Calculated properties

We ran r2SCAN on Ag2CdPbO4 (P2/m) and found that its energy of formation is -0.73 eV per atom.
We ran HSE06 on C$_{4}$H$_{7}$I$_{2}$NTe$_{2}$ (Cc, #9) (+3.6% uniaxial deformation along [001], cell otherwise fixed) (remark: doubtful: the result may have an error that comes from the set-up or the analysis) and found that its longest distance from I to its first shell of neighbours is 3.687 Å.
We ran HSE06 on Rb$_{2}$LiAuH$_{6}$ (I4/mmm, #139) (+1% uniaxial strain parallel to [100]) (remark: doubtful) and found that its hole mass (harmonic mean over directions) is 0.863 m_e.
When SbNO$_{2}$F$_{6}$ (Cmmm, #65) is calculated with r2SCAN, the theoretical band gap is 4.06 eV.
When HfZr3Se6Te2 (P3m1) (at 4.5 GPa) is calculated with TASK, the density of states within about 0.4 eV of the Fermi level is 0.144 states/eV per atom.
When BaSeP2O8 (C2/m) (-1.5% biaxial strain in the (001) plane) is calculated with BLYP+D3, the theoretical smallest direct gap is 3.109 eV.
We ran N12 on AuSbAs (P2$_{1}$3, #198) (under 4 GPa) and found that its reflectance at 589 nm is 63.39 %, its refractive index at 193 nm is 1.127 and its extinction coefficient at 193 nm is 2.089.
In experiments on unstrained Si (diamond cubic, Fd-3m), the highest zone-centre phonon is 520 cm⁻¹ (single crystal, micro-Raman). When Si (C2/m) (+1.2% biaxial strain in the (010) plane) is calculated with PET-MAD-S 1.6 (machine-learned potential) (remark: without LO-TO splitting), the top optical phonon is 522 cm⁻¹.
When monoclinic ordered AgNbSe0.5S2.5 (Cm) is calculated with PBEsol, the density of states within about 0.2 eV of the Fermi level is 0.082 states/eV per atom.
When silicon(IV) selenide (P$\bar{3}$m1, #164) (+1.5% isotropic strain within the (0001) plane) is calculated with LDA (VWN), the theoretical smallest direct gap is 1.063 eV.
When Cr$_{3}$CP (Cmcm, #63) (non-spin-polarized) is calculated with r2SCAN, the density of states within about 0.4 eV of the Fermi level is 0.994 states/eV per atom and the energy relative to the ferromagnetic start is 164.3 meV per Cr atom.
We ran r2SCAN on Ti12Cu3Ni (I4/mmm) (+1% uniaxial strain along [110]) and found that its lattice constant a is 5.810 Å, its lattice constant c is 14.79 Å, its density is 5.481 g/cm³, its mean distance to the nearest neighbour is 2.703 Å, its shortest distance from Ni to its first shell of neighbours is 2.640 Å and its longest distance from Ni to its first shell of neighbours is 2.905 Å.
When Nb4Ga2BC (P312) is calculated with MS0, the density of states within about 0.4 eV of the Fermi level is 0.357 states/eV per atom.
When Mo$_{2}$WAl$_{3}$O$_{12}$ (C2/m, #12) is calculated with PBEsol+DMFT, the theoretical band gap is 0.00 eV.
When CrRu$_{3}$ (Pm$\bar{3}$m, #221) is calculated with LAK, the density of states within about 0.2 eV of the Fermi level is 1.042 states/eV per atom and the mean Fermi velocity is 4.443 10⁵ m/s.
Measurements on Mg2SiO4 (forsterite, Pnma) at ambient pressure find a band gap of 8.8 eV (298 K, approximate value). When wadsleyite (dimagnesium silicate) (Imma, #74) (under 5 GPa) is calculated with HSE06, the theoretical smallest direct gap is 6.841 eV and the median energy of the optical transitions is 14.97 eV.